| Compound | Space group | experimental value | Theory | Remark | V/N [Å³/atom] |
|---|---|---|---|---|---|
| Ir12Co2Ni | I4/m | - | PBEsol | - | 13 |
| TiMo2Si5Ge | C2 | - | PBEsol | - | 14 |
| Y2Lu2S3O4 | Amm2 | - | PBEsol | - | 16 |
| CoNiCu6 | P3m1 | - | r2SCAN | - | 11 |
| CaMg5P4 | P-3m1 | - | PET-MAD-S 1.6+D3(BJ) (machine-learned potential) | - | 20 |
| VCu2Ni | I-4m2 | - | PBEsol | doubtful: it relaxed to a cell whose proportions differ from the given one's by over 8% | 11 |
| Sc6O3N2 | C2/m | - | HSE06 | - | 12 |
| LaRu2AlO6 | Pmn2_1 | - | PBEsol | - | 11 |
| Mg2IrAl3 | P6_3/mmc | - | MACE-MPA-0 (machine-learned potential) | - | 17 |
| Au2In2SnBi | R3m | - | PET-OMat-S (machine-learned potential) | - | 27 |
| K2PuCl6 | C2/m | volume = 31.14 Å³/atom (diffraction) | r2SCAN | - | 30 |
| Sr3Cu2AgZn3 | P-62c | - | PBEsol | - | 22 |
| SnSi3Ge4C8 | Fmm2 | - | PBEsol | - | 12 |
| Ba2InSnAs | P2_1/m | - | PBEsol | - | 36 |
| CaMgAg4In2 | C2/m | - | PBEsol | - | 20 |
| SiGeSb2Se6 | R3 | - | rev-vdW-DF2 | - | 27 |
| InGa2As2Sb | Cm | - | PBEsol | - | 26 |
| FeCoPtNi | I-4m2 | - | PBEsol | - | 12 |
| LaCoIr | Imma | - | MACE-MPA-0 (machine-learned potential) | - | 18 |
| CoPtNi3Al3 | P4mm | - | PET-OMat-S (machine-learned potential) | - | 12 |
| Ta2AuAl | P4/mmm | - | r2SCAN | - | 17 |
| HfZr4Se10 | C2/m | - | rVV10 | - | 26 |
| CoPt3Ni2Cu2Al8 | I4mm | - | PBEsol | - | 13 |
| LaHI2 | Cmcm | - | rVV10 | - | 30 |
| Ta9Nb2 | C2/m | - | PET-OMAD-S (machine-learned potential) | - | 18 |
| MgS | P4_2/mnm | MgS (Fm-3m): volume = 17.61 Å³/atom (diffraction) | PBEsol | - | 24 |
| TiNb2Ge2 | P4/mbm | - | r2SCAN | - | 16 |
| Ba2SrLu4O9 | R3 | - | MACE-MPA-0 (machine-learned potential) | - | 16 |
| Zr2Ni3CuGa2 | P3m1 | - | SevenNet-0 (machine-learned potential) | - | 15 |
| HfCuGe2 | P4/nmm | - | r2SCAN | - | 16 |
| Sc4BiTe2Se | I4/mmm | - | PBEsol | - | 24 |
| Mo2WPt6Cu2Ni | Amm2 | - | MACE-MPA-0 (machine-learned potential) | - | 15 |